crystal & space group & system & functional & remark & result & lab value \\
\hline
rhombohedral BiSb(11-20) surface & R3m & 11.0 Å thick film & PBE+D3(BJ) & doubtful: it includes the strain energy of another functional's geometry & E_surf 0.62 J m-2 & - \\
orthorhombic HfTi3Si8 & C222 & neutral missing titanium atom (site 1 of 2), 24-atom supercell, referenced to the pure elements & PET-MAD-S 1.6 (machine-learned potential) & - & energy of formation 4.02 eV & - \\
ilmenite LiNbO3(10-11) surface & - & 17.3 Å thick film & r2SCAN+D3(BJ) & - & computed minimum vertical band gap 4.154 eV & bulk LiNbO3 (R3c): smallest direct gap 3.8 eV (single crystal, optical absorption) \\
A15 Cr3Si & - & gallium-for-silicon substitution, 12.5% Ga substitution & GGA-PBE & - & length of lattice vector a 4.523 angstrom; mean dopant-site bond length (CN = 12) 2.556 angstrom; relative change in volume per atom 0.665 % & - \\
orthorhombic VSn3O8 & Immm & - & GGA-PBE & - & magnetization M 0.08 μB/atom & - \\
monoclinic BiSb3S2Te4 & Cm & selenium-for-sulfur substitution (next to 3 Bi), 1/6 substitution & RPBE+D3 & doubtful: it includes the strain energy of another functional's geometry & energy of substitution -0.02 eV & - \\
hexagonal InGaS2 & P63mc & freestanding sheet, number of layers: 1 & r2SCAN+D4 & - & enthalpy of formation -0.72 eV atom⁻¹ & - \\
Sc4InN5 & Immm & - & r²SCAN & - & electron band mass 0.34 m_0 & - \\
monoclinic K6Au2Si5Ge3 & Pm & - & PET-MAD-S 1.6 (machine-learned potential) & - & shear modulus (VRH average) 10.82 GPa; Young's modulus (Voigt–Reuss–Hill average) 28.11 GPa; highest Gamma-point phonon wavenumber of the calculated cell 424.9 1/cm; mixing energy relative to K3AuGe4 and K3AuSi4 in the Pmmn structure 8.568 meV atom⁻¹; isotropic Poisson ratio (VRH) 0.299; longitudinal acoustic velocity (polycrystalline average) 3.298 km s⁻¹ & - \\
monoclinic MnFe2Co2 & C2/m & - & MEAM (force field) & doubtful: it relaxed to a cell whose proportions differ from the given one's by over 8% & shear modulus (VRH average) 49.20 GPa; Young's modulus (Voigt–Reuss–Hill average) 135.9 GPa; isotropic Poisson ratio (VRH) 0.381; longitudinal acoustic velocity (polycrystalline average) 5.585 km s⁻¹; polycrystalline shear wave velocity 2.450 km s⁻¹; θ_D from elastic constants 364.6 K & - \\
orthorhombic Hf2TaC3 & Immm & - & GGA-PBE & - & mean atomic volume 12.0 A^3/atom & - \\
rhombohedral Mg2Cd3Te5(11-20) surface & R3m & 4.6 Å thick film & GGA-PBEsol & - & E_vac − E_CBM 3.31 eV & - \\
β-brass (CuZn) & Pm-3m & - & r²SCAN & - & computed band gap 0.00 eV & band gap 0 eV (metallic, no gap) \\
Co2NiSi6 & P-3m1 & Fe substituting for Co, 25% Fe & LDA & - & average DOS within approximately ±0.4 eV of the Fermi level 0.327 states/eV per atom & - \\
tetragonal Ca2ZnN2 & I4/mmm & - & HSE & - & computed minimum vertical band gap 1.991 eV & smallest direct gap 1.9 eV (crystalline Ca2ZnN2, powder) \\
Ga4AlP5 & I-4 & (100) surface, 17.4 Å film & GGA-PBE & - & ionization potential (IP) 4.64 eV & - \\